At the PET-OMAD-S (machine-learned potential) level, Al2AsSb in R3m shows a C$_{44}$ of 28.03 GPa. At the MACE-MPA-0 (machine-learned potential) level, MgCd2ZnO4 in P3m1 shows a C$_{44}$ of 22.04 GPa. According to PET-OMat-S (machine-learned potential), rhombohedral ZnHgSTe in No. 160 has a C$_{44}$ of 15.39 GPa. According to MACE-MPA-0 (machine-learned potential), rhombohedral NiIrSi$_{4}$ in No. 166 has a C$_{44}$ of 43.00 GPa, a ν (Hill average) of 0.397, an isotropic aggregate V$_{P}$ of 5.639 km s⁻¹, a transverse sound velocity v$_{t}$ of the polycrystalline aggregate of 2.331 km s⁻¹ and an elastic-constant Debye temperature T$_{D}$ of 321.3 K. According to DFT-PBE, Pt in Fm-3m has a C$_{44}$ of 63.76 GPa, a ν (Hill average) of 0.398, an isotropic aggregate V$_{P}$ of 3.945 km s⁻¹, a transverse sound velocity v$_{t}$ of the polycrystalline aggregate of 1.623 km s⁻¹ and an elastic-constant Debye temperature T$_{D}$ of 218.8 K. As measured, it has a C44 of 76.5 GPa (fcc), a Poisson's ratio of 0.39, a longitudinal speed of sound of 3.96 km/s (298 K), a transverse speed of sound of 1.67 km/s (298 K) and a Debye temperature of 240 K (compiled low-temperature limit). According to SevenNet-0 (machine-learned potential), AgAl in R-3m has a C$_{44}$ of 22.14 GPa, a ν (Hill average) of 0.417, an isotropic aggregate V$_{P}$ of 4.223 km s⁻¹, a transverse sound velocity v$_{t}$ of the polycrystalline aggregate of 1.590 km s⁻¹ and an elastic-constant Debye temperature T$_{D}$ of 209.1 K. According to MACE-MPA-0 (machine-learned potential), hexagonal TiWTaN$_{3}$ in No. 174 has a C$_{44}$ of 93.16 GPa, a ν (Hill average) of 0.396, an isotropic aggregate V$_{P}$ of 5.656 km s⁻¹, a transverse sound velocity v$_{t}$ of the polycrystalline aggregate of 2.346 km s⁻¹ and an elastic-constant Debye temperature T$_{D}$ of 359.2 K. According to MACE-MPA-0+D3(BJ) (machine-learned potential), rhombohedral ScInO$_{3}$ in No. 155 has a C$_{44}$ of 70.75 GPa, a ν (Hill average) of 0.316, an isotropic aggregate V$_{P}$ of 6.832 km s⁻¹, a transverse sound velocity v$_{t}$ of the polycrystalline aggregate of 3.545 km s⁻¹ and an elastic-constant Debye temperature T$_{D}$ of 510.2 K.